Computed values

SCAN run on tetragonal ordered Sn0.125Ge0.125Si0.75 (P-42m, #111) finished: cell volume per atom = 22.0 Å^3/atom
DFT-r2SCAN run on monoclinic ZnBa2PAs (P21/m, #11) finished: cell volume per atom = 31.6 Å^3/atom
rVV10 run on orthorhombic WNb2TaTe8 (Imm2, #44) finished: cell volume per atom = 27.5 Å^3/atom
r²SCAN+D3(BJ) run on monoclinic PtVS2Se2 (C2/m, #12) finished: cell volume per atom = 19.3 Å^3/atom
DFT-HSE06 run on CdSnS2 (P63mc) finished: cell volume per atom = 26.7 Å^3/atom
DFT-PBEsol run on Cs2BaCd2S4 (C2/m) finished: cell volume per atom = 31.1 Å^3/atom
DFT-HSE06 run on orthorhombic Y6AsPSb4 (Cmmm, #65) finished: cell volume per atom = 27.6 Å^3/atom
DFT-r2SCAN run on tetragonal Ni6MnTa (P4/mmm, #123) finished: cell volume per atom = 11.6 Å^3/atom
DFT-r2SCAN run on rhombohedral ordered In0.5Al0.5Te (R3m, #160) finished: cell volume per atom = 28.7 Å^3/atom
PBEsol+D3 run on orthorhombic ordered In0.75Ga0.25Sb (Fmm2, #42) finished: cell volume per atom = 32.9 Å^3/atom
DFT-r2SCAN run on orthorhombic Ir2Si (Pnma, #62) finished: cell volume per atom = 13.4 Å^3/atom
DFT-r2SCAN run on hexagonal LaB2 (P6/mmm, #191) finished: cell volume per atom = 13.8 Å^3/atom
DFT-r2SCAN run on rhombohedral WLuN3 (R3c, #161) finished: cell volume per atom = 12.1 Å^3/atom
LDA+U run on rhombohedral UNa2I6 (R-3, #148) (remark: doubtful: the run may have ended in a false, metastable or unconverged electronic or spin state) finished: cell volume per atom = 36.4 Å^3/atom
HSEsol run on orthorhombic Mn2WSi (Cmmm, #65) finished: cell volume per atom = 11.6 Å^3/atom
PET-MAD-S 1.6+D3(BJ) (machine-learned potential) run on monoclinic ZnMg2Cd3Se5Te (Cm, #8) finished: cell volume per atom = 27.5 Å^3/atom
MACE-MPA-0 (machine-learned potential) run on tetragonal GaCo4 (I4/m, #87) finished: cell volume per atom = 11.5 Å^3/atom
SevenNet-l3i5 (machine-learned potential) run on triclinic Pb4Ru2CaSrO12 (P-1, #2) finished: cell volume per atom = 14.9 Å^3/atom
MACE-MPA-0 (machine-learned potential) run on CrCo (Pmma) finished: cell volume per atom = 10.8 Å^3/atom
TM run on cubic NiSr2SbO6 (Fm-3m, #225) finished: cell volume per atom = 12.1 Å^3/atom
MACE-MPA-0 (machine-learned potential) run on Co2GaGe2 (P-3m1) finished: cell volume per atom = 13.7 Å^3/atom
MACE-MPA-0 (machine-learned potential) run on Cu2MgZnP4O14 (C2) finished: cell volume per atom = 11.3 Å^3/atom
r²SCAN+rVV10 run on hexagonal Ga3CoTi2 (P63/mmc, #194) finished: cell volume per atom = 14.2 Å^3/atom
DFT-PBEsol run on rhombohedral Al2CoTi (R3m, #160) finished: cell volume per atom = 14.5 Å^3/atom
DFT-r2SCAN run on orthorhombic InPt2Pd6 (Immm, #71) finished: cell volume per atom = 15.4 Å^3/atom
DFT-r2SCAN run on hexagonal InPt3 (P63/mmc, #194) finished: cell volume per atom = 16.3 Å^3/atom; vs experiment: InPt3 (Pm-3m): volume 15.86 Å³/atom (diffraction)
DFT-r2SCAN run on tetragonal PtRu3GeSi3 (P4mm, #99) finished: cell volume per atom = 13.1 Å^3/atom
PET-MAD-S 1.6 (machine-learned potential) run on Cd4ZnSSe4 (R3m) finished: cell volume per atom = 26.9 Å^3/atom
DFT-PBEsol run on monoclinic Hf3NaO6 (Cm, #8) finished: cell volume per atom = 12.3 Å^3/atom
r²SCAN+rVV10 run on tetragonal WNbO4 (I41md, #109) finished: cell volume per atom = 11.4 Å^3/atom
DFT-r2SCAN run on Pt7Ag5 (P2/m) finished: cell volume per atom = 15.9 Å^3/atom
DFT-r2SCAN run on Sc4IrCu2In (R-3m) finished: cell volume per atom = 18.3 Å^3/atom